{"formula": "orthorhombic InCuO", "sg": "Cmme", "xc": "PBE", "ΔEf [eV atom⁻¹]": -0.45}
{"formula": "ScIrSi3", "sg": "I4mm", "xc": "PBEsol", "C33 [GPa]": 258.7, "C44 [GPa]": 40.63, "Drude plasma energy ħω_p averaged over directions [eV]": 3.892, "Drude plasma frequency for light polarized in the basal plane [eV]": 4.032, "ħω_p,c [eV]": 3.597, "orientation-averaged ρλ product [10⁻¹⁶ Ω m²]": 19.34}
{"formula": "hexagonal B2NP", "sg": "P-6m2", "xc": "PET-OMat-S+D3(BJ) (machine-learned potential)", "volume [Å3/atom]": 12.9}
{"formula": "rutile HfO2", "sg": "P42/mnm", "xc": "PBE", "volume [Å3/atom]": 12.7, "lab value": "HfO2 (P21/c): volume = 11.53 Å³/atom (diffraction)"}
{"formula": "tetragonal TiRuIrAl", "sg": "P4mm", "xc": "optB88-vdW", "remark": "without LO-TO splitting", "highest phonon wavenumber at q = 0 (without LO–TO splitting) [cm-1]": 395}
{"formula": "orthorhombic HfVSi2", "sg": "Pmmm", "xc": "PBE", "remark": "without LO-TO splitting", "highest phonon wavenumber at q = 0 (without LO–TO splitting) [cm-1]": 382}
{"formula": "tetragonal KLaRu2O6", "sg": "I-42m", "xc": "r2SCAN", "density of states within about 0.2 eV of the Fermi energy [states/eV per atom]": 0.271, "spin polarization near the Fermi level [%]": -91.72, "maximum atom-resolved spin moment [μ_B]": 1.401}
{"formula": "orthorhombic Nb2CuAl", "sg": "Pmmm", "case": "+2% biaxial strain in the (001) plane", "xc": "rev-vdW-DF2", "remark": "doubtful", "energy relative to the unstrained structure [meV/atom]": 8.763}
{"formula": "rhombohedral In4CdAs4S", "sg": "R3m", "xc": "PET-OMat-S+D3(BJ) (machine-learned potential)", "volume [Å3/atom]": 28.0}
{"formula": "cubic FePb2TaO6", "sg": "Fm-3m", "case": "on the lattice of ScPb2TaO6", "xc": "PBE", "maximum atom-resolved spin moment [μ_B]": 3.995, "lab value": "unstrained FePb2TaO6 (alloy, R3m): ordered moment = 3.08 μB (for Fe, 10 K, neutron powder diffraction)"}
{"formula": "Al3BN4", "sg": "P3m1", "case": "at 6 GPa", "xc": "PET-OMat-S (machine-learned potential)", "volume [Å3/atom]": 9.3}
{"formula": "tetragonal InGaY2N4", "sg": "P-42m", "xc": "PBE", "effective mass of electrons [m0]": 0.21}